trigonal Zn3Hg3Cd2S8 (P3m1) by DFT (PBE) => cell volume per atom 24 A^3/atom
orthorhombic ordered Sc0.875In0.125N (Cmmm) by DFT (PBE) (remark: doubtful: the gap is so narrow that the bands may be inverted) => effective mass of electrons 0.24 m₀
tetragonal Li2NaF3 (I4/mmm), uniaxially strained by -1% along [001] by DFT (PBE) (remark: doubtful) => harmonic average of the effective mass of holes over crystal directions 2.342 m₀
orthorhombic CuPbSrO3 (Imm2), under an applied pressure of 5 GPa by DFT (PBEsol) => calculated bandgap 0.0 eV
tetragonal ZnAuNiPd (P4222) by PET-OMat-S (machine-learned potential) => cell volume per atom 14 A^3/atom
WReS2Se2 (P-6m2), at 6 GPa by PBE+D3(BJ) => lattice constant a 3.182 Å, cell length c 11.66 Å, density 9.613 g/cc, mean nearest-neighbour (NN) spacing 2.444 Å, minimum first-shell coordination distance d_min of W 2.509 Å, maximum distance from W to its first-shell neighbors 2.509 Å
rhombohedral SnPbI6 (R3), uniaxially strained by -2.4% along [11-20], zero transverse strain by PBEsol+D3 (remark: doubtful) => effective mass of electrons 0.90 m₀
alpha-GaN, (11-20) plane strained biaxially by +3.6%, remaining dimensions unchanged by DFT (PBEsol) => lowest q = 0 optical phonon frequency ν_opt (minus sign if imaginary) 138.2 cm⁻¹
VNbO4 (Cmmm) by DFT (PBE) => lattice constant a 6.624 Å, b-axis length 6.730 Å, cell length c 3.002 Å, density 5.157 g/cc, mean nearest-neighbour (NN) spacing 2.000 Å, minimum first-shell coordination distance d_min of V 1.990 Å
Cs2LiLaBr6 (Fm-3m), on the lattice of Cs2LiLaCl6 by BLYP => calculated Eg (direct) 3.770 eV
trigonal WVN2 (P-3m1) by MACE-MPA-0 (machine-learned potential) => cell volume per atom 10 A^3/atom
tetragonal NiCo2Fe (I4/mmm) by EAM (force field) => lowest q = 0 optical phonon frequency ν_opt (minus sign if imaginary) 193.3 cm⁻¹
tetragonal CuMnCa2O6 (P4/mmm) by PET-OMat-S (machine-learned potential) => GH 64.26 GPa, Young's modulus (Voigt–Reuss–Hill average) 166.4 GPa, C11 215.2 GPa, C12 97.56 GPa, C13 84.27 GPa, C33 257.4 GPa
brookite TiO2 by DFT (PBEsol) => maximum distance from O to its first-shell neighbors 2.059 Å
rhombohedral NbSc2SrO6 (R32), under an applied pressure of 1.5 GPa by DFT (PBEsol) => volume change -1.231 %
wurtzite HgTe (P63mc), started as wurtzite by Stillinger-Weber (force field) => GH 14.44 GPa, Young's modulus (Voigt–Reuss–Hill average) 38.89 GPa, C11 62.67 GPa, C12 33.65 GPa, C13 30.61 GPa, C33 65.71 GPa; vs expt.: HgTe (F-43m): shear modulus 14.7 GPa, Young's modulus 39.4 GPa (290 K, Hill average from single-crystal stiffnesses)
trigonal HfVSe2S2 (P3m1) by rev-vdW-DF2 => calculated bandgap 0.0 eV
body-centered cubic Au by MACE-MPA-0 (machine-learned potential) => C11 132.8 GPa, C12 142.8 GPa, C44 52.03 GPa
trigonal ordered In0.75Ga0.25P (P3m1), uniaxially strained by +1% along [1-100] by r2SCAN meta-GGA => mean lateral strain ε_lat -0.251 %
K2CdF2I2 (P4/mmm) by DFT-LDA => effective mass of electrons 0.33 m₀
orthorhombic BiAuH4 (Cmmm), under an applied pressure of 6 GPa by PBE+D3(BJ) => lattice constant a 6.204 Å, b-axis length 6.637 Å, density 10.05 g/cc, minimum first-shell coordination distance d_min of Bi 2.107 Å, maximum distance from Bi to its first-shell neighbors 2.107 Å, volume change -10.70 %
Sr4V2BiO9 (Cm) by PBE+U => total magnetic moment per atom 0.2 Bohr magnetons per atom
orthorhombic Sn2Al2Sr3 (Immm), (001) biaxial strain, ε = +1.5% by DFT (PBEsol) => lattice constant a 4.528 Å, b-axis length 4.960 Å, cell length c 19.68 Å, density 4.164 g/cc, mean nearest-neighbour (NN) spacing 2.985 Å, minimum first-shell coordination distance d_min of Sn 2.729 Å; vs expt.: Sn2Al2Sr3 (Immm): a = 4.465, b = 4.944, c = 19.795 Å (diffraction, on the paper's own axes)
PtHfSe4, 2D sheet by HSE03 => calculated Eg (direct) 1.354 eV
orthorhombic ordered MnGa0.75Al0.25 (Pmmm) by WC => total magnetic moment per atom 1.2 Bohr magnetons per atom
GaTlSSe, 2D sheet by DFT (PBE) (remark: without LO-TO splitting) => ω_max(Γ) 256 cm⁻¹
Ni3AlB6O15 (R3) by PBE+U => cell volume per atom 11 A^3/atom
hexagonal TaSc2SbN4 (P-6m2) by DFT (PBE) => formation energy -1.0 eV per atom
HfO2 (P42/nmc), +1.5% biaxial strain in the (001) plane by DFT (PBEsol) => one-third of the trace of the high-frequency dielectric tensor 5.149, directionally averaged long-wavelength refractive index 2.269, optical anisotropy Δn (ne − no) -0.140; vs expt.: unstrained HfO2 (phase not stated): electronic permittivity 4 (from refractive index squared), refractive index 1.95 (infrared)
cubic ordered Sn0.75Si0.25C (P-43m), (001) biaxial strain, ε = -0.5% by DFT (PBEsol) => cell volume per atom 14 A^3/atom
Cs2PtGe2 (P-3m1) by MS2 => formation energy 0.0 eV per atom
Ba2ZrTaO6 (P4/mmm) by MACE-MPA-0 (machine-learned potential) => formation energy -3.2 eV per atom